{"formula": "beryllium silver tin telluride BeAg₂SnTe₄", "sg": "Ama2, No. 40", "xc": "MACE-MPA-0 (machine-learned potential)", "transverse speed of sound in a polycrystal [km/s]": 1.413, "elastic Debye temperature [K]": 150.4}
{"formula": "La₃Rh₂ZnGa₂ intermetallic", "sg": "Ima2, No. 46", "xc": "PET-OMat-S (machine-learned potential)", "transverse speed of sound in a polycrystal [km/s]": 1.301, "elastic Debye temperature [K]": 152.9}
{"formula": "RuAl₂ intermetallic", "sg": "Pnma, No. 62", "xc": "hybrid DFT (HSE06)", "transverse speed of sound in a polycrystal [km/s]": 3.860, "elastic Debye temperature [K]": 534.5, "experimental value": "RuAl2 (orthorhombic TiSi2 type, Fddd): Debye temperature 520 K (ceramic, from elastic constants, ultrasonic pulse echo)"}
{"formula": "Y4SiPTeSe", "sg": "Imma", "case": "C2/m order with 100% unlike pairs", "xc": "SevenNet-0 (machine-learned potential)", "transverse speed of sound in a polycrystal [km/s]": 2.470, "elastic Debye temperature [K]": 278.3}
{"formula": "Cu₂ZnTiS₂Se₂", "sg": "Fmm2, No. 42", "xc": "DFT (PBEsol)", "transverse speed of sound in a polycrystal [km/s]": 1.898, "elastic Debye temperature [K]": 236.5}
{"formula": "barium yttrium manganese phosphide BaYMn₄P₄", "sg": "P4/mmm, No. 123", "case": "at 3 GPa", "xc": "DFT (r2SCAN)", "transverse speed of sound in a polycrystal [km/s]": 3.499, "elastic Debye temperature [K]": 457.1}
{"formula": "potassium gold cadmium selenide KAuCdSe₂", "sg": "P2/c, No. 13", "xc": "DFT (r2SCAN)", "transverse speed of sound in a polycrystal [km/s]": 1.178, "elastic Debye temperature [K]": 128.3}
{"formula": "potassium sodium gold antimonide K₃NaAu₂Sb₂", "sg": "Pm, No. 6", "xc": "DFT (PBEsol)", "transverse speed of sound in a polycrystal [km/s]": 1.342, "elastic Debye temperature [K]": 142.2}
{"formula": "AsNO", "sg": "Cc, No. 9", "case": "with the lattice vectors of PNO", "xc": "DFT (r2SCAN)", "transverse speed of sound in a polycrystal [km/s]": 2.089, "elastic Debye temperature [K]": 302.5}
{"formula": "HgZn5S5Se", "sg": "P3m1", "xc": "DFT (PBEsol)", "transverse speed of sound in a polycrystal [km/s]": 2.356, "elastic Debye temperature [K]": 286.4}
{"formula": "Nb (niobium)", "sg": "Fd3̄m, No. 227", "xc": "hybrid DFT (HSE06)", "transverse speed of sound in a polycrystal [km/s]": 2.361, "elastic Debye temperature [K]": 300.2, "experimental value": "Nb (Im-3m): transverse speed of sound 2.1 km/s (polycrystal, 293 K), Debye temperature 275 K (low-temperature value)"}
{"formula": "magnesium mercury telluride MgHg₂Te₃", "sg": "Cc, No. 9", "xc": "DFT (r2SCAN)", "transverse speed of sound in a polycrystal [km/s]": 1.463, "elastic Debye temperature [K]": 149.7}